Benchmark for Cs7Cu6F19 (P21/c)

Volume. Calculations give 17.71 Å³/atom with r2SCAN and 17.64 Å³/atom with r2SCAN+U. In the lab it is 17.63 Å³/atom (diffraction).